- Heusler HfCo2Sn (Fm-3m): GGA-PBEsol magnetic moment 0.5 μB per atom; vs experiment: saturation moment per atom = 0.3925 μB
- AsOF (P2_1): rev-vdW-DF2 volume 16 Å³ per atom
- NiPbBr6 (R-3): r2SCAN meta-GGA elastic constant C44 14.85 GPa, Poisson's ratio (Hill average) 0.324, longitudinal speed of sound in a polycrystal 2.757 km/s, transverse speed of sound in a polycrystal 1.407 km/s, elastic Debye temperature 153.2 K
- Fe5Co2Pt2Ni (P4mm), +1.2% (100) biaxial strain: GGA-PBEsol magnetic moment 1.8 μB per atom
- Nb2RhCu3Al2 (P3m1), constrained to the Hf2RhCu3Al2 lattice: GGA-PBEsol density of states within about 0.2 eV of the Fermi level 0.490 states/eV per atom
- V2NiRh (Cmcm), +3% uniaxial strain along [100]: r2SCAN meta-GGA lattice constant a 6.011 Å, lattice constant b 6.380 Å, lattice constant c 5.304 Å, density 8.604 g/cm³, mean distance to the nearest neighbour 2.495 Å, shortest distance from V to its first shell of neighbours 2.410 Å
- ordered CuBr0.5I0.5, 2D form: PBEsol+D3(BJ)+U (remark: doubtful) ionization energy 5.3 eV
- Sn5Pb3Si2 (Imm2), on the lattice of Sn5Ge3Si2: r2SCAN meta-GGA computed band gap 0.0 eV
- Cd6SSeTe4 (P3m1): MACE-MPA-0 (machine-learned potential) shear modulus (Hill average) 12.11 GPa, Young's modulus (Hill average) 32.62 GPa, elastic constant C11 52.49 GPa, elastic constant C12 29.83 GPa, elastic constant C13 23.06 GPa, elastic constant C33 63.13 GPa
- Mg6S5Te (C2): GGA-PBEsol formation energy -1.3 eV per atom
- CoPtCuAl3 (Cmmm): GGA-PBEsol density of states within about 0.4 eV of the Fermi level 0.408 states/eV per atom
- C10H6Ga2F4N4 (C2/m), +1.5% axial strain in the [001] direction: r2SCAN+rVV10 computed band gap 4.1 eV
- NbMn2Fe (P4/mmm): WC density of states within about 0.2 eV of the Fermi level 1.127 states/eV per atom, mean Fermi velocity 2.578 10⁵ m/s, spin polarisation near the Fermi level 40.83 %, largest spin moment on one atom 2.050 μB
- SrPtNi4 (P-6m2): DFT-LDA computed band gap 0.0 eV
- Hf2MoSe3Te3 (P3m1): r2SCAN meta-GGA density of states within about 0.2 eV of the Fermi level 0.288 states/eV per atom
- ZrMoSi2C4 (P3m1), P3m1 ordering, 30% unlike pairs: r2SCAN+D3(BJ)-ATM volume 12 Å³ per atom
- VBr2Cl (Ama2): r2SCAN meta-GGA density of states within about 0.2 eV of the Fermi level 0.350 states/eV per atom, spin polarisation near the Fermi level 100 %, largest spin moment on one atom 1.861 μB
- CaSnTeO6 (P312), +1% axial strain in the [1-100] direction: GGA-PBEsol electron effective mass 0.41 electron masses
- C18H16Cl2N4O2S2 (P-1): HSE06+BSE binding energy of the lowest direct exciton 1.656 eV, energy of the lowest bright exciton 2.908 eV
- ordered In0.2Al0.8Sb0.8As0.2 (I-4): PET-OMAD-S+D3(BJ) (machine-learned potential) volume 28 Å³ per atom
- Co2Al3 (I4/mmm): GGA-PBEsol formation energy -0.5 eV per atom
- NbCo2 (P6_3/mmc): HSE06 hybrid DFT magnetic moment 1.4 μB per atom
- CdIn2SiO6 (R3), +4.5% axial strain in the [0001] direction: r2SCAN meta-GGA mean transverse strain -0.925 %
- ordered InAs0.5P0.5 (Imm2): HSE06 hybrid DFT (remark: doubtful: it includes the strain energy of another functional's geometry) energy relative to the P4/nmm order 2.650 meV/atom
- MnFeCd (Pnma): SevenNet-l3i5 (machine-learned potential) lowest optical phonon at the zone centre (negative if imaginary) 56.96 cm⁻¹
- Ru3Ni (P4/mmm): DFT-LDA bulk modulus 329 GPa
- CHN5O3 (Cc): rVV10 volume 11 Å³ per atom; vs experiment: volume = 11.22 Å³/atom (173 K, diffraction)
- VInO3 (P6_3/mmc): MACE-MPA-0 (machine-learned potential) volume 13 Å³ per atom
- Fr8ZrTiTe8 (Amm2): EV93 computed band gap 1.9 eV
- C10H6Tl2F4N4 (C2/m), at 4 GPa: N12 (remark: doubtful) hole mass (harmonic mean over directions) 2.172 m_e
- Pu3Ge (P4mm): r2SCAN meta-GGA magnetic moment 0.0 μB per atom
- CdSnZn2Te4 (I-4): HSE06 hybrid DFT onset of strong absorption (10 per μm) 1.859 eV, reflectance at 589 nm 41.91 %, refractive index at 589 nm 3.887, extinction coefficient at 589 nm 1.698, refractive index at 193 nm 1.320, extinction coefficient at 193 nm 2.207